Simulation summary

- hexagonal Ni₆Ge₂As (P-62m): r²SCAN volume per atom 12.0 Å³ per atom
- rhombohedral MnCuCl₃ (R-3): r2SCAN+U+rVV10 magnetic moment 0.00 μB per atom
- hexagonal TlCoCl₃ (thallium cobalt trichloride) (P6₃/mmc): r2SCAN+rVV10 volume per atom 23.6 Å³ per atom
- RaPtI6 (F-43m): r2SCAN+rVV10 enthalpy of formation -0.83 eV per atom
- HgInF5 (Pmmm): HSE enthalpy of formation -2.14 eV per atom
- monoclinic Cr₂U₂C₃ (C2/m): r²SCAN enthalpy of formation -0.25 eV per atom
- monoclinic ZnO₂C₂N₂ (C2/m): r2SCAN+rVV10 volume per atom 11.9 Å³ per atom
- löllingite (iron diarsenide): r²SCAN volume per atom 15.0 Å³ per atom [lab value: volume = 15.24 Å³/atom (diffraction)]